Simulation summary

| crystal | symmetry | case | experiment | theory | remark | result |
|---|---|---|---|---|---|---|
| La4 Rh1 Si3 | No. 25 | - | - | r²SCAN | metallic, and in good metals electrons carry most of the heat | bulk over shear modulus 3.17; longitudinal sound speed 3.88 km/s; transverse sound speed 1.83 km/s; mean sound speed 2.06 km/s; Debye temperature 208 K; minimum lattice thermal conductivity 0.48 W/(m K) |
| Cu3ZnMn4O12 | Im-3 | - | - | r2SCAN+U | - | magnetisation 0.57 T |
| Al4 Pt1 Sr1 | No. 63 | - | - | r²SCAN | - | colour CIELAB (L*) 81; colour CIELAB (a*) 4; colour CIELAB (b*) 1; colour CIELAB (C*) 4 |
| Rh3CuGa2 | P-3m1 | - | - | r²SCAN | - | permittivity at 633 nm (ε1) 0.36; permittivity at 633 nm (ε2) 17 |
| CrCo2Zn | P4/mmm | - | - | r²SCAN | - | states at the Fermi level per eV per atom of its element (Cr 3d) 0.87; states at the Fermi level per eV per atom of its element (Co 3d) 0.48; states at the Fermi level per eV per atom of its element (Zn 3d) 0.015 |
| La1 Rh1 Y1 Zn1 | No. 216 | - | - | r²SCAN | - | reflectance (450 nm) 45 %; reflectance (550 nm) 39 %; reflectance (633 nm) 42 %; reflectance (650 nm) 45 % |
| C23H27N3O3S | P1 | - | - | r2SCAN+rVV10 | - | volume 8.9 Å³ per atom |
| FeTiTaO6 | P42nm | - | - | r2SCAN+U shifted to the HSE06 gap | - | refractive index at long wavelengths 2.31; electronic permittivity 5.35; refractive index at 589 nm 2.42; birefringence at long wavelengths 0.119; birefringence at 589 nm 0.125; Abbe number 17 |
| Zr4InC2Sb | P-6m2 | 121Sb Mössbauer spectrum | - | r²SCAN | - | isomer shift against InSb (Sb) 0.05 mm/s; quadrupole coupling (Sb) 10.24 mm/s; field gradient Vzz (Sb) -23.4 ×10²¹ V/m²; field gradient's asymmetry (Sb) 0.00 |
| B4 Ca5 Ni15 | No. 194 | - | - | r²SCAN | - | resistivity times mean free path along worst axis 31.2 ×10⁻¹⁶ Ω m² |
| TlCu(SO4)2 | P-3 | - | - | r²SCAN | - | sizes of spin moments (with spin-orbit coupling, Cu) 1.04 μB; net spin moment (with spin-orbit coupling) 2.00 μB per formula unit |
| FrNi2Se3 | R-3m | - | - | r2SCAN+rVV10 | - | electron mass (in the ab plane) 0.32 m_e; electron mass (along c) 1.1 m_e |
| Mg2Rh2Si | P4/mbm | - | - | r²SCAN | - | mean Bader charge (Mg) 1.57 e; mean Bader charge (Rh) -1.90 e; mean Bader charge (Si) 0.66 e |
| Ba2 Nb1 S4 | No. 139 | - | - | r2SCAN+rVV10 | - | log moment slope with log volume 0.92; hydrostatic bulk modulus 67.8 GPa |
| Cs1 Mo2 O11 P2 | No. 14 | - | volume = 15.27 Å³/atom (diffraction) | r2SCAN+U | - | volume 15.7 Å³ per atom |
| As1 Ba2 Rh4 Sb3 | No. 115 | - | - | r²SCAN | - | energy of formation -0.78 eV per atom |
| MgNbMn4 | F-43m | - | - | r²SCAN | - | volume 14.5 Å³ per atom |
| PtSnO4 | I41md | - | - | r²SCAN | - | nearest neighbours (Pt–O) 2.00 Å; nearest neighbours (Sn–O) 2.03 Å |
| In1 S3 Sc1 | No. 11 | - | - | r2SCAN+rVV10 | - | elastic constant (C11) 69.1 GPa; elastic constant (C12) 19.9 GPa; elastic constant (C13) 19.2 GPa; elastic constant (C22) 92.4 GPa; elastic constant (C23) 17.1 GPa; elastic constant (C33) 45.7 GPa |
| As2 Ca3 Rh1 | No. 62 | - | - | r²SCAN | - | field gradient Vzz (Rh) 11.0 ×10²¹ V/m²; field gradient's asymmetry (Rh) 0.50 |
| Al1 Pd5 Sb1 | No. 123 | - | - | r²SCAN | - | electrons per atom (filled shells, Sb 5p) 3.3; band centre from the Fermi level (filled shells, Sb 5p) -4.12 eV |
| Ag2 Cu1 F6 Ga1 | No. 14 | - | - | r²SCAN | - | field gradient Vzz (Ga) -1.51 ×10²¹ V/m²; field gradient's asymmetry (Ga) 0.30; quadrupole coupling size (Ga) 6.24 MHz; highest NQR line (Ga) 3.17 MHz |
| K2Na3OsO6 | C2/m | - | - | r²SCAN | - | energy of formation -1.54 eV per atom |
| Au2 Cu1 In1 | No. 59 | - | - | r²SCAN | - | nearest neighbours (Au–Cu) 2.81 Å; nearest neighbours (Au–In) 2.83 Å |